Task: estimate the PBE0 result for CsBr2 (space group C2/m).
Answer: calculated electronic band gap 3.94 eV

Q: What does PBEsol give for Cd2YBiO6 (space group R3)?
A: The hole conductivity effective mass (directional harmonic mean) is 3.218 m0, the shear modulus (VRH average) is 55.00 GPa, the E_VRH is 145.9 GPa, the elastic stiffness coefficient c11 is 237.4 GPa and the elastic stiffness coefficient c12 is 126.5 GPa.

Task: estimate the rMS-RPBEl result for LuCoPO (space group P4/nmm).
Answer: total magnetic moment per atom 0.12 μB per atom

Task: estimate the r²SCAN+D3(BJ) result for LiKSO4 (space group I-4) (on the lattice of LiAgSO4) (remark: without LO-TO splitting).
Answer: highest optical phonon frequency at Γ 1175 cm⁻¹

Q: What does HISS give for In3GaAs2Sb2 (space group Pmm2)?
A: The calculated lowest direct bandgap is 0.308 eV.

Q: What does revTPSS give for LaRu2Sb2 (space group I4/mmm)?
A: The average volume per atom is 21.5 Å^3/atom.

Q: What does TM give for LiSrCuCl6 (space group P312)?
A: The total magnetic moment per atom is 0.22 μB per atom.

Q: What does MACE-MPA-0 (machine-learned potential) give for NbCd3 (space group Pm-3m)?
A: The average volume per atom is 19.5 Å^3/atom.
Measurements on NbCd3 (Pm-3m) find a volume of 18.72 Å³/atom (diffraction).

Q: What does r2SCAN give for Co2PdSn4 (space group R-3m) (+2.25% biaxial strain in the (0001) plane)?
A: The lowest q = 0 optical phonon frequency ν_opt (minus sign if imaginary) is 86.12 cm⁻¹.

Q: What does PBEsol give for VPbO2 (space group R-3m) (+1% uniaxial strain along [11-20])?
A: The average volume per atom is 14.2 Å^3/atom.

Q: What does TM give for C54 TiSi2?
A: The DOS within ~0.2 eV of E_F is 0.360 states/eV per atom.

Q: What does r2SCAN give for Cu2CdSnSTe3 (space group Cm) (at 0.5 GPa)?
A: The average volume per atom is 27.5 Å^3/atom.

Q: What does LDA give for BaTi2N3 (space group Immm) (remark: doubtful: it includes the strain energy of another functional's geometry)?
A: The formation energy per atom is -1.67 eV atom⁻¹.

Task: estimate the OFR2 result for LiSO3F (space group C2/m) (-1.5% biaxial strain in the (001) plane).
Answer: calculated lowest direct bandgap 6.182 eV

Task: estimate the HSEsol result for MgWCl6 (space group R-3) (remark: doubtful: the run may have ended in a false, metastable or unconverged electronic or spin state; without LO-TO splitting).
Answer: highest optical phonon frequency at Γ 337 cm⁻¹

Q: What does LDA give for Cu2Si (space group Fm-3m)?
A: The lowest q = 0 optical phonon frequency ν_opt (minus sign if imaginary) is 172.1 cm⁻¹.

Task: estimate the r2SCAN result for W2Ti2Ge3Si5 (space group P4mm).
Answer: mass density 7.939 g/cm³, mean NN distance 2.648 angstrom, unit-cell parameter a 4.588 angstrom, unit-cell parameter c 8.165 angstrom and average distance from the Ti site to its 10 nearest neighbors 2.686 angstrom

Q: What does r2SCAN give for Mo3Al5 (space group Cmmm) (on the lattice of Ta3Al5)?
A: The mean NN distance is 2.722 angstrom and the average distance from the Mo site to its 12 nearest neighbors is 2.854 angstrom.

Q: What does HSE12s give for Co3Si (space group Pm-3m)?
A: The DOS within ~0.4 eV of E_F is 0.212 states/eV per atom, the spin polarization near E_F is 26.38 % and the largest local magnetic moment (spin contribution) is 1.774 Bohr magnetons.

Task: estimate the PBEsol+DMFT result for K2MoF5 (space group P4/mmm) (remark: not the ground state).
Answer: largest persistent d-electron local moment in the paramagnet 2.849 Bohr magnetons and highest instantaneous on-site magnetic moment of the d electrons 2.934 Bohr magnetons

Q: What does r2SCAN give for Ti3SiN2 (space group P6_3/mmc)?
A: The 300 K lattice-scattering resistivity in the basal plane is 49.45 μΩ cm, the ρ_ph(300 K) along c is 61.99 μΩ cm, the EPC constant λ is 0.520 and the electronic mean free path ℓ at 300 K is 3.517 nm.

Task: estimate the vdW-DF-C09 result for 1T-SnS2 (+4.5% shear strain between [11-20] and [1-100]).
Answer: calculated lowest direct bandgap 1.220 eV
In experiments on unstrained SnS2 (CdI2 type, P-3m1), the smallest direct gap is 2.88 eV (single crystal, forbidden direct transitions, optical absorption).

Q: What does SevenNet-0 (machine-learned potential) give for YLu2ScO6 (space group P1)?
A: The shear modulus (VRH average) is 64.34 GPa, the E_VRH is 168.9 GPa, the polycrystalline Poisson's ratio ν (Hill average) is 0.313, the longitudinal acoustic velocity (polycrystalline average) is 5.824 km/s, the speed of sound (shear waves, polycrystal) is 3.040 km/s and the Debye temperature from elastic wave velocities is 421.9 K.

Task: estimate the PBEsol result for MgRhSi (space group P-62m) (on the lattice of MgRhGa).
Answer: 300 K lattice-scattering resistivity in the basal plane 54.42 μΩ cm, ρ_ph(300 K) along c 36.94 μΩ cm, EPC constant λ 0.696 and electronic mean free path ℓ at 300 K 4.457 nm

Task: estimate the r2SCAN result for LiScAuGa (space group F-43m).
Answer: isotropic average of the lattice thermal conductivity tensor at 300 K 5.855 W/mK and isotopically pure lattice thermal conductivity κ_pure at 300 K, averaged over x, y and z 5.928 W/mK

Q: What does r2SCAN give for Zn2Hf2BiSb (space group Imma)?
A: The average volume per atom is 21.6 Å^3/atom.

Q: What does LDA give for Be6TeO5 (space group P31m) (remark: doubtful: the cell and its end members may not have kept one structure)?
A: The BeO–BeTe mixing energy (P63mc endmembers as reference) is 393.9 meV/atom.

Task: estimate the r2SCAN result for InGa6As5Sb2 (space group Imm2) (+2% biaxial strain in the (001) plane).
Answer: lowest q = 0 optical phonon frequency ν_opt (minus sign if imaginary) 37.90 cm⁻¹

Q: What does r2SCAN give for WPtCd (space group P4/nmm) (-1.5% biaxial strain in the (001) plane) (remark: without LO-TO splitting)?
A: The highest optical phonon frequency at Γ is 219 cm⁻¹.

Q: What does optPBE-vdW give for TiCu2 (space group Cmcm)?
A: The DOS within ~0.4 eV of E_F is 0.661 states/eV per atom.

Task: estimate the PET-OMAD-S (machine-learned potential) result for Cu3AsSe4 (space group P-43m) (remark: without LO-TO splitting).
Answer: highest optical phonon frequency at Γ 212 cm⁻¹

Q: What does r2SCAN give for CuGaTe2 (space group R-3m)?
A: The (ρλ)_ab is 10.60 10⁻¹⁶ Ω m² and the c-axis resistivity scaling figure of merit (ρ_0λ) is 10.64 10⁻¹⁶ Ω m².